{"formula": "trigonal HfSeTe", "sg": "P-3m1", "xc": "rVV10", "density ρ [g/cm³]": 7.514, "mean nearest-neighbor separation [Å]": 2.812, "cell parameter a [Å]": 3.877, "unit cell dimension c [Å]": 13.07, "average distance from the Hf site to its 6 nearest neighbors [Å]": 2.812}
{"formula": "rhombohedral Ga2AsBi", "sg": "R3m", "xc": "r2SCAN", "density ρ [g/cm³]": 6.449, "mean nearest-neighbor separation [Å]": 2.534, "cell parameter a [Å]": 4.249, "unit cell dimension c [Å]": 20.92, "average distance from the Bi site to its 4 nearest neighbors [Å]": 2.685}
{"formula": "tetragonal Cu4S3O", "sg": "I-42m", "xc": "r2SCAN", "density ρ [g/cm³]": 4.829, "mean nearest-neighbor separation [Å]": 2.101, "cell parameter a [Å]": 4.642, "unit cell dimension c [Å]": 11.69, "O–neighbour distance averaged over the 4 closest atoms [Å]": 2.018, "S–neighbour distance averaged over the 4 closest atoms [Å]": 2.265}
{"formula": "PbHg2ZnS4", "sg": "R3m", "xc": "r2SCAN", "density ρ [g/cm³]": 6.353, "mean nearest-neighbor separation [Å]": 2.518, "cell parameter a [Å]": 4.096, "unit cell dimension c [Å]": 43.29, "average distance from the Pb site to its 4 nearest neighbors [Å]": 2.836}
{"formula": "Ba3SrHf2Se8", "sg": "C2", "xc": "r2SCAN", "density ρ [g/cm³]": 5.203, "mean nearest-neighbor separation [Å]": 2.700, "cell parameter a [Å]": 11.36, "unit-cell parameter b [Å]": 8.069, "unit cell dimension c [Å]": 10.37, "angle β between the conventional lattice vectors a and c [°]": 91.61}
{"formula": "monoclinic Mg2Zn2Se3S", "sg": "Pc", "xc": "r2SCAN", "density ρ [g/cm³]": 3.939, "mean nearest-neighbor separation [Å]": 2.415, "cell parameter a [Å]": 6.601, "unit-cell parameter b [Å]": 7.045, "unit cell dimension c [Å]": 10.46, "angle β between the conventional lattice vectors a and c [°]": 129.0}
{"formula": "monoclinic Lu4InGaN6", "sg": "P2/m", "xc": "HSE06", "density ρ [g/cm³]": 10.62, "mean nearest-neighbor separation [Å]": 2.299, "cell parameter a [Å]": 5.746, "unit-cell parameter b [Å]": 3.320, "unit cell dimension c [Å]": 7.938, "angle β between the conventional lattice vectors a and c [°]": 90.11}
{"formula": "tetragonal Mg2Zr2Li", "sg": "I4/mmm", "xc": "r2SCAN", "density ρ [g/cm³]": 3.750, "cell parameter a [Å]": 3.142, "average distance from the Li site to its 12 nearest neighbors [Å]": 3.044}
{"formula": "tetragonal Cs2MgH4", "sg": "I4/mmm", "xc": "HSE06", "density ρ [g/cm³]": 3.527, "mean nearest-neighbor separation [Å]": 2.316, "cell parameter a [Å]": 4.302, "unit cell dimension c [Å]": 14.96, "average distance from the Mg site to its 6 nearest neighbors [Å]": 2.081, "lab value": "a = 4.326, c = 14.76 Å (X-ray and neutron powder diffraction at ambient conditions)"}
{"formula": "rhombohedral Ni3InSn2", "sg": "R32", "xc": "r2SCAN", "density ρ [g/cm³]": 8.558, "mean nearest-neighbor separation [Å]": 2.551, "cell parameter a [Å]": 6.846, "unit cell dimension c [Å]": 15.16, "Sn–neighbour distance averaged over the 6 closest atoms [Å]": 2.600, "In–neighbour distance averaged over the 6 closest atoms [Å]": 2.626}
{"formula": "trigonal CsLiCdF6", "sg": "P312", "xc": "r2SCAN", "density ρ [g/cm³]": 3.718, "mean nearest-neighbor separation [Å]": 2.118, "cell parameter a [Å]": 5.371}
{"formula": "Co5In", "sg": "P-62m", "xc": "PBEsol", "density ρ [g/cm³]": 9.551, "mean nearest-neighbor separation [Å]": 2.481, "cell parameter a [Å]": 4.491, "unit cell dimension c [Å]": 4.075, "average distance from the Co site to its 12 nearest neighbors [Å]": 2.556}
{"formula": "ZrTiTa4Mo6", "sg": "C2/m", "xc": "r2SCAN", "density ρ [g/cm³]": 11.88, "mean nearest-neighbor separation [Å]": 2.774, "cell parameter a [Å]": 9.103, "unit-cell parameter b [Å]": 6.435, "unit cell dimension c [Å]": 7.237, "angle β between the conventional lattice vectors a and c [°]": 108.4}
{"formula": "cubic antiperovskite Ca3AuN", "case": "under uniaxial strain of +2.4% in the [001] direction", "xc": "r2SCAN", "density ρ [g/cm³]": 4.883, "mean nearest-neighbor separation [Å]": 2.604, "shortest Ca–neighbor distance in the first coordination shell [Å]": 2.392, "maximum first-shell Ca–neighbour separation r_max [Å]": 2.461, "average Poisson strain [%]": -0.461}
{"formula": "rhombohedral Rb3K2AgBi2", "sg": "R-3m", "xc": "HSE06", "density ρ [g/cm³]": 4.244, "mean nearest-neighbor separation [Å]": 3.381, "cell parameter a [Å]": 6.226, "unit cell dimension c [Å]": 30.08, "average nearest-neighbor distance for bismuth atoms [Å]": 2.774}
{"formula": "monoclinic Ti3Zn6Si2Ge", "sg": "C2/m", "xc": "r2SCAN", "density ρ [g/cm³]": 6.463, "mean nearest-neighbor separation [Å]": 2.661, "cell parameter a [Å]": 9.605, "unit-cell parameter b [Å]": 5.340, "unit cell dimension c [Å]": 6.667, "angle β between the conventional lattice vectors a and c [°]": 92.81}